Simulation summary

We ran r2SCAN meta-GGA on Sn₄S₇O [P1] and found that its mh* (harmonic average over directions) is 0.976 m₀, its G_Hill is 9.86 GPa, its isotropic Young's modulus in the Voigt–Reuss–Hill (VRH) scheme is 24.14 GPa, its Poisson's ratio νH in the Hill approximation is 0.224 and its polycrystalline longitudinal sound velocity is 2.776 km/s. We ran MACE-MPA-0 (machine-learned potential) on Pb₂ZnSeS₂ [C2/c] (lattice parameters set to Pb₂SnSeS₂ values) (remark: without LO-TO splitting) and found that its highest phonon wavenumber at q = 0 (without LO–TO splitting) is 229 cm⁻¹. We ran PET-OMAD-S (machine-learned potential) on GaBP₂ [Cm] and found that its G_Hill is 73.73 GPa, its isotropic Young's modulus in the Voigt–Reuss–Hill (VRH) scheme is 181.7 GPa, its Γ-point frequency of the computational cell's topmost phonon branch is 705.3 cm⁻¹, its ΔE_mix vs. P63mc BP and P63mc GaP is 202.0 meV atom⁻¹, its Poisson's ratio νH in the Hill approximation is 0.232 and its estimated Vickers hardness (empirical correlation) is 11.13 GPa. We ran HSE06 hybrid DFT on LaAgNiZn [R3m] and found that its lowest zone-center optical phonon frequency (negative if imaginary) is 87.80 cm⁻¹. We ran DFT (PBEsol) on Hf₂ZrInC [P4/mmm] and found that its density of states within about 0.2 eV of the Fermi energy is 0.495 states/eV per atom, its G_Hill is 82.59 GPa, its isotropic Young's modulus in the Voigt–Reuss–Hill (VRH) scheme is 209.5 GPa, its elastic stiffness c11 is 299.4 GPa, its elastic stiffness c12 is 81.23 GPa and its elastic stiffness c13 is 79.48 GPa. When MgHfZrAg [P4mm] is calculated with PET-OMat-S (machine-learned potential), the G_Hill is 37.54 GPa, the isotropic Young's modulus in the Voigt–Reuss–Hill (VRH) scheme is 96.12 GPa, the elastic stiffness c11 is 131.2 GPa, the elastic stiffness c12 is 33.53 GPa, the elastic stiffness c13 is 56.95 GPa and the elastic stiffness c33 is 99.05 GPa. When RhIr2Mg3 [P4/mmm] is calculated with r2SCAN meta-GGA, the E_form is -0.35 eV atom⁻¹. When zircon-type LuVO4 [I41/amd] (+1.6% biaxial strain in the (001) plane) is calculated with OFR2, the theoretical band gap is 3.12 eV. In the lab, unstrained LuVO4 (I41/amd) shows a band gap of 3.87 eV (luminescence excitation spectra). When NbZnPt₂ [P4/mmm] is calculated with r²SCAN+SOC, the density of states within about 0.4 eV of the Fermi energy is 0.788 states/eV per atom and the ΔE_mix vs. P4/mmm NbPt and P4/mmm ZnPt is 250.7 meV atom⁻¹. When CaCd₂ZnSe₄ [R3m] (pressure: 4 GPa) is calculated with r2SCAN meta-GGA, the volume is 26.7 Å³ per atom. When AgCd₂AlTe₄ [I4̄2m] (-1.5% (001) biaxial strain) is calculated with HSE06 hybrid DFT, the volume is 32.7 Å³ per atom. When Hf₃ZrC [Pm3̄m] is calculated with DFT (PBEsol), the polycrystalline longitudinal sound velocity is 4.525 km/s, the shear sound speed (polycrystalline) is 2.389 km/s and the Debye temperature from elastic constants is 300.5 K. We ran DFT (PBEsol) on ilmenite-type LN [R3̄] (-0.5% (0001) biaxial strain) and found that its volume is 11.0 Å³ per atom. As measured, unstrained LiNbO3 (R-3) has a volume of 11.26 Å³/atom (diffraction). When CrCu₂Pd [P4/mmm] is calculated with HSE12, the volume is 13.9 Å³ per atom. We ran r2SCAN meta-GGA on Pb4CdTe2Se3 [Cm] and found that its mean bond length at the Te site for 6-fold coordination is 3.205 Å and its mean bond length at the Se site for 6-fold coordination is 3.120 Å. When KAlSbH [R3m] (+2% (0001) biaxial strain) is calculated with PBEsol+D4, the strain energy Es is 5.258 meV atom⁻¹ and the mean in-plane stress (negative in compression) is 1.638 GPa.